Co2MnSn [Fm-3m] by r²SCAN -> ΔE_f -0.13 eV atom⁻¹; vs experimental value: formation enthalpy = -62.41 kJ/mol (powder, 298 K, high-temperature direct synthesis calorimetry)
cubic Cs2PtHg [#225] by r²SCAN -> ΔE_f -0.06 eV atom⁻¹
orthorhombic U2WOs2 [#63] by r²SCAN -> ΔE_f -0.08 eV atom⁻¹
rhombohedral TlLuOS [#166] by r2SCAN+rVV10 -> ΔE_f -2.32 eV atom⁻¹
monoclinic K6O2(O2) [#12] by r²SCAN -> ΔE_f -1.15 eV atom⁻¹
monoclinic PrBi6Te [#6] by r²SCAN -> ΔE_f -0.44 eV atom⁻¹
monoclinic NaMgI3 [#15] by r²SCAN -> ΔE_f -1.29 eV atom⁻¹
orthorhombic Cs3TaSnAs4 [#21] by r²SCAN -> ΔE_f -0.54 eV atom⁻¹
FeRuRhGe [F-43m] by r²SCAN -> ΔE_f -0.32 eV atom⁻¹
orthorhombic Rb2PtS2 [#71] by PBE -> ΔE_f -0.92 eV atom⁻¹
rhombohedral Dy2O3 (dysprosium(III) oxide) [#167] by r²SCAN -> ΔE_f -3.86 eV atom⁻¹; vs experimental value: Dy2O3 (Ia-3): formation enthalpy = -1863.1 kJ/mol (298 K)
Zr6Co2Cu [I4/mcm] by r²SCAN -> ΔE_f -0.14 eV atom⁻¹
Li2SiO3 [C2/m] by r2SCAN0 -> ΔE_f -2.72 eV atom⁻¹; vs experimental value: Li2SiO3 (orthorhombic, Cmc21): formation enthalpy = -1649.5 kJ/mol (298.15 K)
Mn2InAsTe [I4mm] by r²SCAN -> ΔE_f -0.36 eV atom⁻¹
KMnCrF6 [F-43m] by r²SCAN -> ΔE_f -3.07 eV atom⁻¹
tetragonal KLaW2O8 (potassium lanthanum double tungstate) [#82] by r²SCAN -> ΔE_f -2.76 eV atom⁻¹
orthorhombic OsP [#62] by r2SCAN+rVV10 -> ΔE_f -0.23 eV atom⁻¹
rhombohedral CsPbBr3 (cesium lead tribromide) [#148] by HSEsol -> ΔE_f -1.38 eV atom⁻¹
monoclinic P4O8 (diphosphorus tetroxide) [#15] by PBE+D3 -> ΔE_f -1.79 eV atom⁻¹
tetragonal LiNbVF6 [#102] by r2SCAN+U -> ΔE_f -3.03 eV atom⁻¹
TlAlSi2Te5 [P1] by r2SCAN+rVV10 -> ΔE_f -0.15 eV atom⁻¹
orthorhombic NbNiSi [#62] by r²SCAN -> ΔE_f -0.76 eV atom⁻¹
rhombohedral TlAsSe2 [#166] by r2SCAN+rVV10 -> ΔE_f -0.24 eV atom⁻¹
rhombohedral Ni3Co3O8 [#166] by r2SCAN+U -> ΔE_f -1.16 eV atom⁻¹